{"compound": "CaCu4Ag", "space_group": "F-43m", "method": "DFT (r2SCAN)", "volume [Å³ per atom]": 15.0}
{"compound": "Fr3Br2Cl", "space_group": "P-3m1, #164", "method": "r2SCAN+rVV10", "volume [Å³ per atom]": 48.0}
{"compound": "manganese", "space_group": "P4132, #213", "measured": "volume 12.59 Å³/atom (diffraction)", "method": "DFT (r2SCAN)", "volume [Å³ per atom]": 14.3}
{"compound": "PdAu2", "space_group": "C2/m, #12", "method": "DFT (r2SCAN)", "volume [Å³ per atom]": 16.6}